formula, symmetry, case, method, remark, result, measured
SrZn₂F₆, C2/m, +1.2% isotropic strain within the (001) plane, HSE06+BSE, -, binding energy of the lowest Q = 0 exciton 1.896 eV; EX (lowest bright state) 5.590 eV; BSE refractive index at 589 nm 1.524, -
MgBi2F12, P-1, -, HSE06+D3(BJ), -, conduction-band effective mass 0.95 m0, -
Pd₃Se₂, R32, pressure: 10 GPa, HSE06, -, softest optical mode frequency at q = 0 (negative if unstable) 129.4 cm^-1, -
ordered FeSn₀.₅Ge₀.₅, Fm3̄m, -, r2SCAN, -, softest optical mode frequency at q = 0 (negative if unstable) 163.7 cm^-1, -
copper metaborate (CuB₂O₄), C2/c, -, PBEsol, not the ground state, calculated bandgap 0.00 eV, "CuB2O4 (tetragonal, I-42d): band gap = 4.0 eV (single crystal, optical absorption)"
KMg₄Sb₃, P4/mmm, -, PBEsol, -, unit-cell parameter a 4.672 angstrom; c 10.98 angstrom; theoretical density 3.474 g/cm^3; average nearest-neighbour interatomic distance 2.975 angstrom, -
RuCuGa₂, P4/mmm, -, r2SCAN, -, N(E) within ~0.2 eV of EF 0.427 states/eV per atom, -
WP, P63/mmc, started as NiAs type, rSCAN, doubtful: it includes the strain energy of another functional's geometry, formation enthalpy -0.38 eV/atom, -
Sn5Ge2Si3, Imm2, -2.4% biaxial strain in the (100) plane, r2SCAN, -, maximum first-shell Si–neighbour separation r_max 2.596 angstrom; lattice strain perpendicular to the (100) planes 1.969 %, -
BaAu₂In₂, I4/mmm, -, SOGGA, -, formation enthalpy -0.53 eV/atom, -
ScZrW₄, F4̄3m, "under biaxial strain of -2.25% in the (111) plane, other dimensions fixed", r2SCAN, -, average nearest-neighbour interatomic distance 2.787 angstrom; d_min(W–first shell) 2.627 angstrom; maximum first-shell W–neighbour separation r_max 2.677 angstrom, -
CaCu₂Sn, P4/mmm, -, PBEsol, -, formation enthalpy -0.07 eV/atom, -